PBEsol predicts that tausonite (SrTiO3) (+3% (001) biaxial strain) has a lowest optical phonon at the zone centre (negative if imaginary) of -228.2 cm⁻¹. r2SCAN gives Sr2HfSnO6 (space group P4/mcc, no. 124) an energy relative to the I4/m order of 4.940 meV/atom. rigid-ion Morse (force field) predicts that BaSrTi2O6 (space group P4mm, no. 99) (+1.5% (001) biaxial strain) has a volume of 12.6 Å³ per atom. PBE gives a free-standing 2D crystal of ordered As2S0.5Se2.5 an electron affinity of 4.58 eV. HSE06@PBE gives K2Na2OI2 (space group I4/mmm, no. 139) (at 1 GPa) a computed band gap of 3.04 eV. HSE06@PBE predicts that Ba2ZrSnO6 (space group P4/mmm, no. 123) (-3% uniaxial deformation along [001], cell otherwise fixed) has a computed smallest direct gap of 4.795 eV. Experimentally, unstrained BaZr0.5Sn0.5O3 (alloy, Pm-3m) has a band gap of 4.2 eV (UV-vis diffuse reflectance at room temperature). PW91 predicts that Zn4PtSeTe4 (space group P4mm) has a volume of 24.5 Å³ per atom. HSE06 predicts that In2FeF4 (space group I4/mmm, no. 139) has a largest spin moment on one atom of 3.524 μB. PBEsol predicts that Mn3CuAu2Sn2 (space group Amm2, no. 38) (under uniaxial strain of +2% in the [100] direction) has a density of states within about 0.2 eV of the Fermi level of 0.793 states/eV per atom, a spin polarisation near the Fermi level of -43.03 % and a largest spin moment on one atom of 3.317 μB. PBE gives NdPd2As2 (space group I4/mmm, no. 139) a density of states within about 0.2 eV of the Fermi level of 1.007 states/eV per atom, a spin polarisation near the Fermi level of 61.56 % and a largest spin moment on one atom of 3.111 μB. PBEsol predicts that Mn2FeTe3 (space group R32, no. 155) (under biaxial strain of -2.25% in the (0001) plane, other dimensions fixed) has a density of states within about 0.4 eV of the Fermi level of 1.045 states/eV per atom, a spin polarisation near the Fermi level of -41.55 % and a largest spin moment on one atom of 3.439 μB. LDA gives Bi3Fe2AlO9 (space group Cmmm, no. 65) (remark: doubtful: it includes the strain energy of another functional's geometry) a formation energy of -1.58 eV per atom. PBEsol gives Zr2GeSiO8 (space group I-4) a volume of 10.1 Å³ per atom. PBEsol predicts that ZrGeO4 (space group Cmmm) (+3% uniaxial strain along [100], other dimensions held) (remark: doubtful) has a mean electronic relative permittivity of 5.053 and a long-wavelength refractive index (mean over directions) of 2.248. RPBE gives Cu3NbSe3S (space group R3m, no. 160) (+1% (11-20) biaxial strain) a hole mass (harmonic mean over directions) of 0.655 m_e. PBE+D3(BJ) gives In2GaAl2Sb5 (space group Cm) (remark: doubtful: it includes the strain energy of another functional's geometry) a formation energy of -0.05 eV per atom. PBEsol predicts that ordered Cs0.5K0.5Cl (space group Cmcm, no. 63) has an electron effective mass of 0.43 electron masses. PBE gives Ni4Si3Ge (space group Pm) (-0.75% biaxial strain in the (010) plane) a computed band gap of 0.00 eV. PBE predicts that Lu5Ni2Cd4 (space group Pbam, no. 55) has a largest spin moment on one atom of 0.000 μB. PET-MAD-S 1.6 (machine-learned potential) gives ordered Hf0.75Ti0.25N (space group R-3m, no. 166) (+3% (0001) biaxial strain) an energy relative to the unstrained cell of 22.56 meV/atom and a mean in-plane stress, positive in tension of 10.74 GPa. HSE06@PBE gives GeSi2O6 (space group C222) (+1.6% uniaxial strain along [100]) a computed smallest direct gap of 6.468 eV. rigid-ion Morse (force field) gives MgZnSn2O6 (space group R3) (-0.75% biaxial strain in the (0001) plane) a volume of 11.2 Å³ per atom. LDA gives Zr10AlGaSn6 (space group P-31m, no. 162) (remark: doubtful: it includes the strain energy of another functional's geometry) a formation energy of -0.71 eV per atom. rigid-ion Morse (force field) gives rhombohedral BaTiO3 (at 6 GPa) (remark: doubtful) a volume of 12.4 Å³ per atom. Experiment gives BaTiO3 (R3m) at ambient pressure a volume of 12.84 Å³/atom (diffraction). r2SCAN gives AuCrF4 (space group P21/m, no. 11) a largest spin moment on one atom of 2.960 μB. HSE06@PBE predicts that AlGe2TaO6 (space group Fm-3m) (at 2.5 GPa) has a computed band gap of 3.19 eV. r2SCAN gives CsNbSe3 (space group Pm-3m, no. 221) a volume of 27.5 Å³ per atom. r2SCAN predicts that CoPtGeSi (space group Pmn21) has a density of states within about 0.2 eV of the Fermi level of 0.184 states/eV per atom. HSE06@PBE predicts that SnGe3Si2N8 (space group Pm, no. 6) (+2% (001) biaxial strain) has a computed band gap of 3.42 eV. PBE predicts that a free-standing 2D crystal of LuNbSe4 (in-plane uniaxial ε = +1.5%, ⊥ shortest lattice translation, other dimensions kept constant) has a mean distance to the nearest neighbour of 2.640 Å, a height between the outermost atoms of 3.187 Å, a shortest distance from Se to its first shell of neighbours of 2.599 Å and a longest distance from Se to its first shell of neighbours of 2.814 Å. PET-OMat-S (machine-learned potential) gives a sheet of Cd2AsCl (remark: without LO-TO splitting) a highest zone-center phonon of 210 cm⁻¹. r2SCAN+rVV10 predicts that BP (space group P-6m2, no. 187) has a shear modulus (Hill average) of 46.92 GPa, a Young's modulus (Hill average) of 115.4 GPa, an energy relative to the P63/mmc structure of 4.42 meV/atom and a Poisson's ratio (Hill average) of 0.230. When BP (F-43m) is measured, the shear modulus is 136 GPa, the Young's modulus is 324 GPa and the Poisson's ratio is 0.19.